Computed values

Crystal, Space group, Functional, Remark, Result, experimental value
potassium plumbite (K2PbO2), P-1, DFT-r2SCAN, -, magnetic moment 0.00 μB per atom, -
RbKPtP2 (rubidium potassium platinum phosphide), Cmcm, r²SCAN+rVV10, -, formation energy -0.65 eV per atom, -
molybdenum(VI) oxide (MoO3), I4mm, r²SCAN+D4, -, electron effective mass 0.27 electron masses, -
HfCo3BeB (hafnium cobalt beryllium boride), P-6m2, DFT-r2SCAN, -, volume 10.5 Å³ per atom, -
Cl1 O7 Ta1 W1, P-1, r²SCAN+rVV10, without LO-TO splitting, highest zone-center phonon 1035 cm⁻¹, -
LiAu3 intermetallic, I4/mmm, DFT-PBEsol, -, volume 16.0 Å³ per atom, LiAu3 (Pm-3m): volume = 15.68 Å³/atom (diffraction)
MoTc2Si, Fm-3m, DFT-r2SCAN, -, magnetic moment 0.00 μB per atom, -
MgIn2, P-3m1, DFT-r2SCAN, -, volume 24.2 Å³ per atom, -
TiAu2Zn, P4/mmm, DFT-r2SCAN, -, formation energy -0.28 eV per atom, -
Ge1 Si2, Cmc2_1, DFT-HSE06, -, computed least direct gap 1.27 eV; density 3.41 g/cm³; energy above competing phases 25 meV/atom, -
Ge1 O3 Sn1, R-3, DFT-r2SCAN, -, "electron mass in the lightest direction 0.72 mₑ; electron mass in the heaviest direction 3.35 mₑ; density-of-states mass of the electrons 3.63 mₑ; electrons' distance to the next band at their edge 1.39 eV; electrons' least distance to the next band, among the states near their edge 1.00 eV; hole mass in the lightest direction 0.42 mₑ", -
Ca3Pd2H7 (calcium palladium hydride), I4/mmm, r²SCAN+rVV10, -, magnetic moment 0.00 μB per atom, -
BaHgS2, R-3m, r²SCAN+rVV10 with independent particles and HSE06's gap, -, electronic permittivity by independent particles 3.92; Abbe number 16.8; spread of the onset of absorption between polarisations 0.19 eV; absorption coefficient at 589 nm 0.00 per μm, -
K3PdF5 (potassium palladium fluoride), P4/mbm, r²SCAN+rVV10, -, magnetic moment 0.00 μB per atom, -
La2YbY2 intermetallic, R-3m, DFT-r2SCAN, -, magnetic moment 0.19 μB per atom, -
Rb2RhH5, P4/mmm, DFT-r2SCAN, -, computed band gap 1.05 eV, -
K2FeGaTe4 (potassium iron gallium telluride), I-42m, r²SCAN+rVV10, -, density 4.74 g/cm³; energy above competing phases 45 meV/atom; cohesive energy 3.15 eV/atom, -
NbAlAs (niobium aluminum arsenide), P4/nmm, DFT-r2SCAN, -, magnetic moment 0.00 μB per atom, -
NBBF (NaBe2(BO3)F2), Cc, r²SCAN+rVV10, -, static dielectric constant 5.8, -
cerium disilicide (CeSi2), P6/mmm, DFT-PBEsol, -, phonon-limited resistivity at 300 K along the best direction 11.46 μΩ cm; ratio of the highest to the lowest resistivity by direction 2.54; phonon-limited resistivity at 77 K by Ziman's formula 1.54 μΩ cm; rise of the phonon-limited resistivity with temperature at 300 K 0.41 % per K; Drude lifetime of the electrons at 300 K 26.3 fs; plasma energy in PBEsol 3.60 eV, -
BaAuH, P-6m2, r²SCAN+rVV10, -, magnetic moment 0.00 μB per atom, -
La1 O1 Sb1, P4/nmm, DFT-r2SCAN, -, density 6.32 g/cm³; cohesive energy 5.57 eV/atom; states at Fermi level 0.20 per eV per atom, -
NaBO2, Pnma, DFT-r2SCAN, -, "highest vibration at Γ, without the longitudinal shift 1606 cm⁻¹; frequency of the strongest Raman line above 50 cm⁻¹ 1532 cm⁻¹; scattering efficiency of the strongest Raman line above 50 cm⁻¹ 21.0 10⁻⁹ per cm and steradian; scattering efficiency of all the Raman lines above 50 cm⁻¹, longitudinal ones aside 65.2 10⁻⁹ per cm and steradian; share of the strongest Raman line in the area of all above 50 cm⁻¹, longitudinal ones aside 32 %", -
ScCo2Sn intermetallic, Fm-3m, DFT-r2SCAN, -, volume 15.0 Å³ per atom, volume = 14.81 Å³/atom (diffraction)